Calculated properties

When ZrSi (Pnma) is measured, the formation enthalpy is -37 kcal/mol (FeB type, 298 K). We ran SCAN on alpha-zirconium monosilicide and found that its formation energy per atom is -0.97 eV/atom.
When ZrN (Fm-3m) is measured, the formation enthalpy is -366 kJ/mol, or -1.9 eV/atom (cubic). We ran B3LYP on rock-salt zirconium nitride and found that its formation energy per atom is -1.77 eV/atom.
When matlockite-type lead fluorobromide is calculated with r2SCAN+D4, the formation energy per atom is -1.88 eV/atom.
When potassium hexaboride [Pm-3m, #221] is calculated with DFT-r2SCAN, the formation energy per atom is -0.08 eV/atom.
Experiment gives CdSiAs2 (I-42d) a formation enthalpy of -74.5 kJ/mol, or -0.193 eV/atom. We ran DFT-HSE06 on chalcopyrite cadmium silicon arsenide [I-42d, #122] and found that its formation energy per atom is -0.19 eV/atom.
Experimentally, UAl3 (Pm-3m) has a formation enthalpy of -105 kJ/mol (give or take 0.024, at 293 K, by solution calorimetry). We ran HSE06+D3 on AuCu3-type uranium trialuminide and found that its formation energy per atom is -0.35 eV/atom.
We ran HSE06+D3 on potassium nonahydridorhenate [P-62m, #189] and found that its formation energy per atom is -0.32 eV/atom.
As measured, TiAg (P4/nmm) has a formation enthalpy of -3.199 kJ/mol (powder, direct synthesis calorimetry). When gamma-CuTi-type TiAg is calculated with DFT-PBE, the formation energy per atom is -0.07 eV/atom.
We ran DFT (LDA) on CsCl-type cesium auride and found that its formation energy per atom is -0.19 eV/atom.
When dysprosium copper germanide (DyCuGe) [P6_3mc, #186] is calculated with SCAN, the formation energy per atom is -0.78 eV/atom.
When PbTe (Fm-3m) is measured, the formation enthalpy is -73.2 kJ/mol (B1, 298 K). We ran B3LYP on rock-salt lead telluride and found that its formation energy per atom is -0.51 eV/atom.
In experiments on BaO2 (I4/mmm), the formation enthalpy is -635.93 kJ/mol, or -2.197 eV/atom (298 K). When CaC2-type barium peroxide is calculated with B3LYP, the formation energy per atom is -2.04 eV/atom.
When elpasolite cesium silver bismuth bromide is calculated with rVV10, the formation energy per atom is -1.15 eV/atom.
When zinc cobaltite [Fd-3m, #227] is calculated with revPBE, the formation energy per atom is -1.06 eV/atom.
When Ba3ZnSb2O9 [P6_3/mmc, #194] is calculated with HSEsol, the formation energy per atom is -2.24 eV/atom.
When strontium digermanide [P-3m1, #164] is calculated with DFT (LDA), the formation energy per atom is -0.58 eV/atom.
When inverse Heusler Fe2CoGa is calculated with revTPSS, the formation energy per atom is -0.19 eV/atom.
When Ba2B6O9(OH)4 [P2_1, #4] is calculated with HSEsol, the formation energy per atom is -2.45 eV/atom.
As measured, Mg2Si (Fm-3m) has a formation enthalpy of -67 kJ/mol. We ran revPBE on magnesium silicide [Fm-3m, #225] and found that its formation energy per atom is -0.16 eV/atom.
When cesium cadmium telluride (Cs2Cd3Te4) [Ibam, #72] is calculated with DFT-r2SCAN, the formation energy per atom is -0.89 eV/atom.
When barium cobalt fluoride (BaCoF4) [Cmc2_1, #36] is calculated with r2SCAN+D4, the formation energy per atom is -3.25 eV/atom.
In the lab, SeO2 (P42/mbc) shows a formation enthalpy of -225.35 kJ/mol, or -0.77853 eV/atom (298 K). We ran RPA on α-selenium dioxide (at the r2SCAN+rVV10 geometry) and found that its formation energy per atom is -0.75 eV/atom.
When K2S (Fm-3m) is measured, the formation enthalpy is -91 kcal/mol (298 K). When antifluorite potassium sulfide is calculated with DFT-PBEsol, the formation energy per atom is -1.08 eV/atom.
In the lab, ZrS3 (P21/m) shows a formation enthalpy of -619.8 kJ/mol (powder, assessed value from Chemical Thermodynamics of Zirconium). We ran rev-vdW-DF2 on zirconium trisulfide [P2_1/m, #11] and found that its formation energy per atom is -1.33 eV/atom.